DFT results

Formula; Symmetry; Theory; Largest local moment [μB]; Saturation magnetization [T]; Energy advantage of parallel spin alignment over the best alternative arrangement [meV per magnetic atom]; measured
ferric arsenate; I-4, #82; r2SCAN+U; 3.84; 0.00; -10.6; FeAsO4 (P21/c): ordered moment = 4.01 μB (for Fe, 4.2 K, time-of-flight neutron powder diffraction)